With PBEsol+SOC, we obtain for rutile IrO₂ an average DOS within approximately ±0.2 eV of the Fermi level of 0.459 states/eV per atom.
With PBE+D3, we obtain for rock-salt LaP (space group Fm-3m) (+0.75% uniaxial strain along [001]) an average DOS within approximately ±0.2 eV of the Fermi level of 0.091 states/eV per atom, a strain energy of 0.676 meV/atom and a uniaxial normal stress (compression negative) of 1.179 GPa.
Calculations on body-centered cubic Rb with GGA-PBEsol yield an average DOS within approximately ±0.2 eV of the Fermi level of 0.892 states/eV per atom, an average band velocity magnitude at EF of 7.289 10⁵ m/s, a directionally averaged bare plasma frequency of 3.814 eV and a direction-averaged resistivity scaling figure of merit (ρ0λ) of 24.71 10⁻¹⁶ Ω m². Measurements on Rb (Im-3m) find a plasma energy of 3.65 eV (from optical plasma edge, core polarisation neglected).
Calculations on delta-TiH₂ (space group Fm3̄m, No. 225) (external pressure of 2 GPa) with r2SCAN meta-GGA yield an average DOS within approximately ±0.2 eV of the Fermi level of 0.535 states/eV per atom, an average band velocity magnitude at EF of 2.024 10⁵ m/s, a directionally averaged bare plasma frequency of 3.034 eV and a direction-averaged resistivity scaling figure of merit (ρ0λ) of 10.62 10⁻¹⁶ Ω m².
With GGA-PBE, we obtain for fcc Cu (biaxially strained by +0.8% in the (001) plane) an average DOS within approximately ±0.2 eV of the Fermi level of 0.304 states/eV per atom, an average band velocity magnitude at EF of 10.91 10⁵ m/s, a directionally averaged bare plasma frequency of 8.949 eV, a basal-plane Drude plasma energy ħω_p of 8.957 eV, an ωp ∥ c of 8.932 eV and a direction-averaged resistivity scaling figure of merit (ρ0λ) of 6.780 10⁻¹⁶ Ω m². Experimentally, unstrained Cu (Fm-3m) has a plasma energy of 9.3 eV (optical constants), a plasma energy of 9.3 eV (bulk, Drude parameter) and a plasma energy of 8.88 eV (Drude fit to measured dielectric function).
Calculations on L12 ScPd3 (space group Pm-3m) with GGA-PBE yield an average DOS within approximately ±0.2 eV of the Fermi level of 0.679 states/eV per atom and an average band velocity magnitude at EF of 3.613 10⁵ m/s.
Calculations on NbH₂ (space group Fm3̄m, No. 225) (cell parameters taken from VH₂) with revPBE yield an average DOS within approximately ±0.2 eV of the Fermi level of 0.255 states/eV per atom and an average band velocity magnitude at EF of 6.595 10⁵ m/s.
With DFT-LDA, we obtain for Ru2CuNi (space group P3m1) (on the lattice of Ru2IrNi) an average DOS within approximately ±0.2 eV of the Fermi level of 1.089 states/eV per atom and an average band velocity magnitude at EF of 3.133 10⁵ m/s.
Calculations on Ti₂Ag (space group I4/mmm, No. 139) (biaxially strained by +3% in the (001) plane) with GGA-PBEsol yield an average DOS within approximately ±0.2 eV of the Fermi level of 0.518 states/eV per atom, an average band velocity magnitude at EF of 3.870 10⁵ m/s, a directionally averaged bare plasma frequency of 3.725 eV, a basal-plane Drude plasma energy ħω_p of 3.429 eV, an ωp ∥ c of 4.255 eV and a direction-averaged resistivity scaling figure of merit (ρ0λ) of 15.59 10⁻¹⁶ Ω m².
Calculations on D022 NbAl₃ (space group I4/mmm, No. 139) with r2SCAN meta-GGA yield an average DOS within approximately ±0.2 eV of the Fermi level of 0.111 states/eV per atom.
With LAK, we obtain for TiWN (space group P4/nmm, No. 129) an average DOS within approximately ±0.2 eV of the Fermi level of 0.809 states/eV per atom.
Calculations on CoCu₂Al (space group P4/mmm, No. 123) with SCAN (remark: doubtful) yield an average DOS within approximately ±0.2 eV of the Fermi level of 0.467 states/eV per atom.
Calculations on WAlN₂ (space group P3m1, No. 156) with GGA-PBE yield an average DOS within approximately ±0.2 eV of the Fermi level of 0.673 states/eV per atom and an average band velocity magnitude at EF of 2.412 10⁵ m/s.
Calculations on TiMo (space group Pm3̄m, No. 221) with r2SCAN meta-GGA yield an average DOS within approximately ±0.2 eV of the Fermi level of 1.711 states/eV per atom, an average band velocity magnitude at EF of 4.272 10⁵ m/s, a directionally averaged bare plasma frequency of 8.529 eV and a direction-averaged resistivity scaling figure of merit (ρ0λ) of 3.676 10⁻¹⁶ Ω m².
Calculations on face-centered cubic Li with AM05 yield an average DOS within approximately ±0.2 eV of the Fermi level of 0.495 states/eV per atom, an average band velocity magnitude at EF of 7.980 10⁵ m/s, a directionally averaged bare plasma frequency of 6.667 eV and a direction-averaged resistivity scaling figure of merit (ρ0λ) of 9.367 10⁻¹⁶ Ω m². Experiment gives Li (Im-3m) a plasma energy of 6.4 eV (by fitting optical data).
Calculations on CsCl-type TiRu (external pressure of 9 GPa) with LDA (VWN) yield an average DOS within approximately ±0.2 eV of the Fermi level of 0.273 states/eV per atom and an average band velocity magnitude at EF of 6.986 10⁵ m/s.